Calculated properties

1. Ni2SnTe2, sheet, parallel-stacked bilayer, Te on top of Te: r²SCAN+D3(BJ) length of lattice vector a 3.813 Å, mean NN distance 2.541 Å, vertical height h between the lowest and highest atoms 14.19 Å, spacing d between monolayer centers in the bilayer 8.958 Å
2. RuSb (space group #62): r2SCAN length of lattice vector a 5.876 Å, lattice constant b 3.821 Å, unit cell dimension c 6.593 Å, ρ 10.00 g/cm3, mean NN distance 2.620 Å, mean interatomic distance between antimony and its 6 nearest neighbouring atoms 2.676 Å [measured: a = 5.961, b = 3.702, c = 6.58 Å (diffraction, on the paper's own axes)]
3. ZrIr2Si (space group #63): r2SCAN length of lattice vector a 3.728 Å, lattice constant b 9.656 Å, unit cell dimension c 6.913 Å, ρ 13.45 g/cm3, mean NN distance 2.511 Å, mean interatomic distance between silicon and its 9 nearest neighbouring atoms 2.569 Å
4. Te2Se, sheet, parallel-stacked bilayer, Te on top of Te: HSE06+D3 length of lattice vector a 4.040 Å, mean NN distance 2.865 Å
5. Cu2InAlS2Se2 (space group P1): r2SCAN length of lattice vector a 5.548 Å, lattice constant b 5.551 Å, unit cell dimension c 6.768 Å, ρ 4.782 g/cm3, mean NN distance 2.338 Å, mean interatomic distance between selenium and its 4 nearest neighbouring atoms 2.473 Å
6. VZnGa2 (space group #119): r2SCAN length of lattice vector a 3.643 Å, unit cell dimension c 8.596 Å, ρ 7.446 g/cm3, mean NN distance 2.576 Å, mean interatomic distance between gallium and its 12 nearest neighbouring atoms 2.737 Å
7. Co2NiPtCu6 (space group #6): PBEsol length of lattice vector a 4.329 Å, lattice constant b 2.560 Å, unit cell dimension c 10.46 Å, ρ 10.87 g/cm3, mean NN distance 2.495 Å, interaxial angle β in the conventional cell 97.09 °
8. TiPtPdAu (space group #119): r2SCAN length of lattice vector a 3.980 Å, unit cell dimension c 7.847 Å, ρ 14.60 g/cm3, mean NN distance 2.794 Å, mean interatomic distance between palladium and its 12 nearest neighbouring atoms 2.801 Å